formula	symmetry	system	method	remark	result	measured
ZrNbSb	I4/mmm	-1% biaxial strain in the (100) plane	PBEsol	-	lowest ω_opt(Γ) (< 0 if imaginary) 86.78 cm-1	-
Cr3Si-type V3Pt	-	+2.4% biaxial strain in the (001) plane	r2SCAN	-	lowest ω_opt(Γ) (< 0 if imaginary) 82.21 cm-1	-
hcp iron	P6_3/mmc	-	LDA	-	lowest ω_opt(Γ) (< 0 if imaginary) 255.5 cm-1	-
InGa6P5As2	R3m	-1.5% uniaxial strain along [11-20]	PET-OMat-S (machine-learned potential)	-	lowest ω_opt(Γ) (< 0 if imaginary) 32.55 cm-1	-
ordered Mg0.4Hg0.6Se0.6Te0.4	R3m	-	PBEsol	-	lowest ω_opt(Γ) (< 0 if imaginary) 16.55 cm-1	-
H3OCl	R3m	-	LDA	doubtful: it relaxed to a cell whose proportions differ from the given one's by over 8%	lowest ω_opt(Γ) (< 0 if imaginary) 213.7 cm-1	-
Cs2Li2OIBr	I4mm	-	PBEsol	-	lowest ω_opt(Γ) (< 0 if imaginary) -277.6 cm-1; mean electronic dielectric constant ε∞ 3.701; long-wavelength refractive index n∞ averaged over polarisation directions 1.924; optical anisotropy Δn (ne − no) 0.112	-
dinickel boride	I4/mcm	at 6 GPa	PBEsol	-	lowest ω_opt(Γ) (< 0 if imaginary) 167.8 cm-1	-
Cu3Au-type TaIr3	-	at 8 GPa	HSE06	-	lowest ω_opt(Γ) (< 0 if imaginary) 137.2 cm-1	-
Hf2Nb3Pt	R-3m	-	r2SCAN	-	lowest ω_opt(Γ) (< 0 if imaginary) 87.89 cm-1	-
cubic antiperovskite Rb3OBr	-	-	PBEsol	-	lowest ω_opt(Γ) (< 0 if imaginary) 21.08 cm-1	-
Sc2Zn2AsSbO2	P4mm	-	PET-MAD-S 1.6 (machine-learned potential)	-	lowest ω_opt(Γ) (< 0 if imaginary) 36.30 cm-1	-
A-type yttrium oxide	-	-	r2SCAN	-	lowest ω_opt(Γ) (< 0 if imaginary) 140.8 cm-1; average lattice thermal conductivity at 300 K 6.252 W/m-K; lattice contribution to the thermal conductivity normal to the c axis at 300 K 6.241 W/m-K; κL along the c axis at 300 K 6.275 W/m-K; κl,avg (300 K, no isotope scattering) 6.255 W/m-K	Y2O3 (Ia-3): thermal conductivity 13 W/(m K) (ceramic, 298 K, laser flash), thermal conductivity 12.8 W/(m K) (295 K); Y2O3 (cubic, Ia-3): thermal conductivity 13.5 W/(m K) (single crystal, 300 K)
SrAgSCl	P4/nmm	-2.4% uniaxial strain along [001]	r2SCAN	-	lowest ω_opt(Γ) (< 0 if imaginary) 34.89 cm-1; mean electronic dielectric constant ε∞ 5.116; long-wavelength refractive index n∞ averaged over polarisation directions 2.262	-
ordered InAl0.5Ga0.5BN3	P1	at 4.5 GPa	PBEsol	-	lowest ω_opt(Γ) (< 0 if imaginary) 116.2 cm-1; mean electronic dielectric constant ε∞ 5.892; long-wavelength refractive index n∞ averaged over polarisation directions 2.427	-
Cu5Au	C2/m	on the lattice of Cu5In	PBEsol	-	lowest ω_opt(Γ) (< 0 if imaginary) 84.83 cm-1	-